1. hexagonal chromium(I) hydride (P63/mmc): DFT-HSE06 (remark: in its own antiferromagnetic order) total magnetic moment per atom 0.00 Bohr magnetons per atom
2. double perovskite barium magnesium tungstate (Fm-3m): B3LYP (remark: without LO-TO splitting) top zone-centre optical mode 803 cm⁻¹ [measured: highest zone-centre phonon 812 cm⁻¹ (powder, Raman)]
3. hexagonal MnPtGa (P63/mmc): r2SCAN+rVV10 lattice constant a 4.312 angstrom, cell length c 5.541 angstrom [measured: a = 4.331, c = 5.574 Å (300 K, neutron powder diffraction)]
4. caustic potash (KOH) (P21/c): rVV10 computed E_gap 3.60 eV
5. perovskite calcium metastannate: r2SCAN+D4 cell volume per atom 12.3 Å3/atom [measured: volume 12.42 Å³/atom (diffraction)]
6. α-dysprosium: optB88-vdW (remark: 4f moments left out) spin moment at the Dy site 0.00 μ_B [measured: ordered moment 9.5 μB (for Dy, same in ferromagnetic and helical states, neutron diffraction)]
7. cotunnite (plumbous chloride) (Pnma): r2SCAN-L cell volume per atom 26.6 Å3/atom [measured: volume 25.91 Å³/atom (diffraction)]
8. Bi2CdS4 (C2/m): r2SCAN-L computed E_gap 1.65 eV
9. beta-cadmium tellurite: r2SCAN+rVV10 cell volume per atom 14.7 Å3/atom [measured: volume 14.95 Å³/atom (293 K, diffraction)]
10. spinel magnesium chromite: optB86b-vdW formation energy from the elements -2.39 eV atom⁻¹ [measured: formation enthalpy -1786.1 kJ/mol (298 K)]
11. rutile CrO2 (P42/mnm): revTPSS spin moment at the Cr site 1.74 μ_B
12. BaS2Sn (P21/c), geometry from r2SCAN plus rVV10 nonlocal correlation: B3LYP computed E_gap 2.89 eV [measured: band gap 2.4 eV (monoclinic)]
13. ε-tellurium(IV) iodide: HSE06+D3 lattice constant a 16.585 angstrom, cell length c 11.544 angstrom [measured: a = 16.12, c = 11.2 Å (tetragonal, X-ray diffraction)]
14. EuP2Zn2 (P-3m1): DFT-r2SCAN total magnetic moment per atom 1.40 Bohr magnetons per atom [measured: saturation moment per atom 1.4 μB (trigonal anti-La2O3 (CaAl2Si2) type, single crystal, in a saturating field, magnetisation versus field)]
15. rock-salt RbCl (Fm-3m): PBE0 characteristic Debye temperature Θ 171 K [measured: Debye temperature 162 K (298 K, from elastic constants, from room-temperature elastic constants)]
16. thallium gallium ditelluride (TlGaTe2) (I4/mcm): MS2 formation energy from the elements -0.34 eV atom⁻¹